First-principles data

Sc3IrO6 (R-3), interstitial O by r2SCAN, against HSE06's band edges => acceptor level position above E_v 1.06 eV, trap depth of the deepest defect level, relative to the nearest band edge 1.53 eV
La4Ni3Au (Pmm2), (001) surface by RPBE => ΔE_N (RPBE) -0.98 eV
tetragonal CuBe8Ge4Si3P16 (I-4, No. 82) by r2SCAN meta-GGA => ΔH_f -0.31 eV/atom
LiGaSe2 (I-42d) by r2SCAN+rVV10 => net spin moment 0.00 μ_B/atom
cubic KMgBO3 (P2_13, No. 198) by an optimally tuned hybrid (PBE-based) => calculated lowest direct band gap minus fundamental band gap from the optimally tuned hybrid 0.15 eV, optimally tuned short-range exact-exchange fraction 37.6 %, quadratic spread of the Wannier function used to tune the functional 2.59 Å²
Zn15PtO16 (Cm) by r2SCAN meta-GGA => ΔH_f -1.47 eV/atom
α-aluminium oxide by the study of doping limits (r2SCAN, against HSE06's band edges) => n-type doping limit below the conduction band minimum 1.53 eV, VBM-referenced Fermi energy at the hole-doping limit 0.86 eV
rhombohedral Ba2PBr(10-17) surface (R-3m, No. 166) by r2SCAN+rVV10 => surface energy 0.47 J/m2
CuHg2AlSe4 (I-4) by HSE06+D3 => average volume per atom 24.2 Å3/atom
trigonal YHf2N3(10-12) surface (P-3m1, No. 164), slab: large by BEEF-vdW, on RPBE's structures => H adsorption energy (BEEF-vdW) -0.43 eV, N adsorption energy (BEEF-vdW) 0.60 eV, difference in adsorption energies ΔE_ads(H) − ΔE_ads(N) at the BEEF-vdW level -1.037 eV
cubic La4Ge3 (I-43d, No. 220) by r2SCAN+rVV10 => bulk modulus K 54 GPa
triclinic CuTi16Sn3O40 (P1, No. 1) by HSEsol => ΔH_f -2.86 eV/atom
triclinic Y4Zr3O12 (P-1, No. 2) by r2SCAN meta-GGA => r2SCAN-calculated ε_inf 4.21
Sc3Ti5N8 (R-3m), (01-12) surface by RPBE => ΔE_N (RPBE) 1.22 eV
triclinic Zr4ReO3(PO4)(P2O7)3 (P1, No. 1) by r2SCAN meta-GGA => average volume per atom 15.0 Å3/atom
monoclinic Mg2ZnSe2S (Cc, No. 9) by r2SCAN+rVV10 => rigidity modulus 21 GPa, E-modulus 57 GPa
cubic Sn6GeO8 (F-43m, No. 216) by HSE06 hybrid DFT => calculated min. direct gap 2.50 eV, calculated E_g (with SOC) 2.14 eV
Cu3Ti-type Cu3Sn by DFT (PBEsol) => rigidity modulus 46 GPa, E-modulus 123 GPa; vs measured: shear modulus = 46.7 GPa (ultrasonic pulse-echo), Young's modulus = 123.2 GPa (ultrasonic pulse-echo)
c-indium sesquioxide, Se_i by r2SCAN, against HSE06's band edges => donor ionization energy ΔE_D from the conduction band edge 0.05 eV, trap depth of the deepest defect level, relative to the nearest band edge 1.25 eV
orthorhombic Y3Ir3Al (Cmcm, No. 63) by r2SCAN meta-GGA => net spin moment 0.00 μ_B/atom
LiSrGaN2 (C2/m) by r2SCAN meta-GGA => ΔH_f -0.75 eV/atom
tetragonal CaMg4Au2 (P4_2/mnm, No. 136), N_i by r2SCAN meta-GGA => binding energy for single-N insertion 0.28 eV, V(host + one N atom) − V(host) 4.3 Å^3, ΔM_tot of the cell on adding one N atom 0.00 μB
Li3GdSb2 (P-3m1), (01-13) surface by r2SCAN meta-GGA => surface energy 0.62 J/m2
orthorhombic C6H4B2O4 (Pbca, No. 61) by HSE06 hybrid DFT => calculated energy band gap 4.80 eV
triclinic Ba8Sr7NdBi8In8O48 (P1, No. 1) by DFT (PBEsol) => rigidity modulus 58 GPa, E-modulus 150 GPa
cubic ordered GaSb0.125As0.875 (F-43m, No. 216) by derived from HSE06, and from the study of doping limits (r2SCAN, against HSE06's band edges) => energy difference between the n-type and p-type doping limits 2.24 eV
rhombohedral Sr3Ga2O6 (R-3c, No. 167) by HSE06 hybrid DFT => calculated min. direct gap 4.56 eV
tetragonal SrBe2As2(103) surface (I4/mmm, No. 139) by r2SCAN+rVV10 => VBM depth below vacuum 4.06 eV
trigonal barium tetragermanate (BaGe4O9) (P321, No. 150) by r2SCAN meta-GGA => elongation of the Wulff polyhedron 1, Wulff shape flatness 1.51, fractional area of the dominant set of symmetry-equivalent faces on the Wulff polyhedron 90 %, area-averaged γ of the equilibrium crystal shape (ECS) 0.95 J/m2, energy of formation of a 5 nm nanocrystal -1.988 eV/atom, sphericity of the equilibrium crystal shape 0.871
SmFe2Al (Pmma) by r2SCAN meta-GGA => rigidity modulus 50 GPa, E-modulus 126 GPa
tetragonal Ta2RhH2 (I4/mmm, No. 139) by r2SCAN meta-GGA => rigidity modulus 92 GPa, E-modulus 243 GPa
tetragonal BeSnSb2 (I-42d, No. 122) by r2SCAN+rVV10 => average volume per atom 27.8 Å3/atom